Calculated properties

BKS (force field) predicts that SiO2 (I41/amd) (-1.6% uniaxial strain along [100]) has an average volume per atom of 8.2 Å^3/atom. As measured, unstrained SiO2 (P3221) has a volume of 12.54 Å³/atom (diffraction).
PBEsol predicts that ordered Si<sub>2.5</sub>Ge<sub>0.5</sub>N<sub>4</sub> (Cc) ((001)-plane biaxial strain: +2%) has a strain-induced change in total energy of 11.83 meV atom⁻¹ and an average of the two in-plane principal stresses (tension taken as positive) of 8.790 GPa.
PBE predicts that Co<sub>2</sub>HoCaSi<sub>4</sub> (Immm) has an average volume per atom of 16.2 Å^3/atom.
WC gives Zr<sub>2</sub>HfGeO<sub>8</sub> (Cm) (remark: doubtful) a hole effective mass (harmonic mean over directions) of 8.117 m₀.
PBEsol0 gives ordered Cd<sub>0.5</sub>Zn<sub>0.5</sub>Te (P3m1) a calculated bandgap energy of 2.04 eV.
PBEsol gives VSiC<sub>2</sub> (P3m1) ((0001)-plane biaxial strain: +1.6%) an average volume per atom of 11.0 Å^3/atom.
rev-vdW-DF2 predicts that ordered WS<sub>1.5</sub>Te<sub>0.5</sub> (P3m1) (under uniaxial strain of +1% in the [1-100] direction, other dimensions fixed) has a mean nearest-neighbor separation of 2.478 Å, a d<sub>min</sub>(Te–first shell) of 2.716 Å and a longest center-to-vertex distance in the Te coordination polyhedron of 2.722 Å.
PBE+D3(BJ) gives InB<sub>7</sub>N<sub>8</sub> (P-6m2) an average volume per atom of 10.8 Å^3/atom.
r2SCAN gives Pb<sub>2</sub>Pt (I4/mcm) a calculated bandgap energy of 0.00 eV.
EAM (force field) gives D022 TiAl3 (I4/mmm) (remark: doubtful: it relaxed to a cell whose proportions differ from the given one's by over 8%) a lowest optical phonon frequency at Γ (imaginary shown as negative) of 224.3 cm^-1.
LDA gives WMoSi4 (C2/m) (+4.5% shear strain between [001] and [010]) a mean nearest-neighbor separation of 2.545 Å, a d<sub>min</sub>(Mo–first shell) of 2.544 Å and a longest center-to-vertex distance in the Mo coordination polyhedron of 2.635 Å.
optB86b-vdW gives NbTi3O8 (P2/m) (remark: doubtful) an average DOS within approximately ±0.4 eV of the Fermi level of 0.322 states/eV per atom.
PET-OMAD-S (machine-learned potential) gives Ga2Al2P3As (Pm) (+2.4% biaxial strain in the (100) plane) a strain-induced change in total energy of 12.27 meV atom⁻¹ and an average of the two in-plane principal stresses (tension taken as positive) of 3.779 GPa.
AM05 predicts that TaSi<sub>3</sub>C<sub>2</sub>Ge<sub>2</sub> (Cmm2) has an average DOS within approximately ±0.2 eV of the Fermi level of 0.389 states/eV per atom.
LDA gives an atomically thin sheet of InS (-1% in-plane biaxial strain) an EA of 3.98 eV.
PBEsol gives PbZrBa<sub>2</sub>O<sub>6</sub> (Fm-3m) an E<sub>f</sub> of -2.63 eV per atom.